PBE gives NiPt (R-3m) (on the lattice of NiFe) a computed band gap of 0.00 eV. In the lab, unstrained Pt0.5Ni0.5 (alloy, disordered fcc, Fm-3m) shows a band gap of 0 eV (a metal, no gap).

PBEsol predicts that InAlN2 (P3m1) has a computed band gap of 0.93 eV. When Al0.5In0.5N (alloy, wurtzite, P63mc) is measured, the optical gap is 2.56 eV (film, sputtered on sapphire, degenerate n-type 10^20-10^21 cm-3, Burstein-Moss shifted).

HSE06@PBE gives ZnSiO3 (R-3) (on the lattice of ZnGeO3) a computed band gap of 4.26 eV.

LDA predicts that GaAl2Sb2As (Imm2) has a computed band gap of 0.47 eV.

LDA gives GaVS4 (Cmmm) a computed band gap of 0.00 eV.

r2SCAN predicts that BiRuO3 (R3c) (under biaxial strain of -3.6% in the (0001) plane) has a computed band gap of 0.00 eV.

PBE predicts that 4H-Si (P63/mmc) has a computed band gap of 0.59 eV. Measurements on Si (diamond cubic, Fd-3m) find a band gap of 1.12 eV (300 K, absorptance spectroscopy with Tauc analysis).

GW (G0W0@PBE) predicts that wurtzite GaAs (P6_3mc) has a computed band gap of 0.95 eV. Experimentally, GaAs (phase not stated) has a band gap of 1.42 eV (approximate, undoped).

PBE gives W2S3Se (P3m1) (under biaxial strain of +0.5% in the (0001) plane) a computed band gap of 0.84 eV.

LDA gives CaMg14Ta (P-6m2) a computed band gap of 0.00 eV.

HSE06@PBE gives InGa2Al3N6 (P3m1) (-1% [0001] uniaxial strain) a computed band gap of 2.42 eV.

PBEsol gives In6AlAs5Sb2 (Cm) (+0.5% [010] uniaxial strain) a computed band gap of 0.00 eV.

GW (G0W0@PBE) gives HfS3 (P2_1/m) a computed band gap of 1.86 eV. When it is measured, the optical gap is 2.8 eV (ZrSe3 type, optical absorption).

HSE06@PBE predicts that Ag3SnP7 (P21/m) (+2% biaxial strain in the (001) plane) (remark: doubtful: the k-points may have missed a band edge, or a crossing of bands) has a computed band gap of 1.31 eV.

PBE+rVV10L gives WMo2S6 (Cm) (under biaxial strain of -1.5% in the (001) plane) a computed band gap of 0.85 eV.

HSE06@PBE gives PdBrCl (Cc) a computed band gap of 1.98 eV.

HSE06@PBE gives GeSiO4 (Cc) (under biaxial strain of +2% in the (100) plane) a computed band gap of 6.58 eV.

HSE06 gives alpha-GeS a computed band gap of 1.68 eV. In the lab, it shows a band gap of 1.65 eV.

vdW-DF2 predicts that LiScF4 (R-3m) (+3% shear strain between [0001] and [1-100]) has a computed band gap of 5.51 eV.

HSE06@PBE gives zinc-blende BeS (F-43m) a computed band gap of 4.07 eV. Experiment gives it a band gap of 5.5 eV.

r2SCAN+rVV10 gives CuGa (Pm-3m) a computed band gap of 0.00 eV.

r2SCAN gives cubic BaSnO3 a computed band gap of 1.86 eV. Measurements on it find a band gap of 3.0 eV (perovskite, approximate).

PBE gives LiGaAsCl (I2_12_12_1) a computed band gap of 1.21 eV.

HSE06@PBE gives PbGeSi2O8 (C2/m) a computed band gap of 3.12 eV.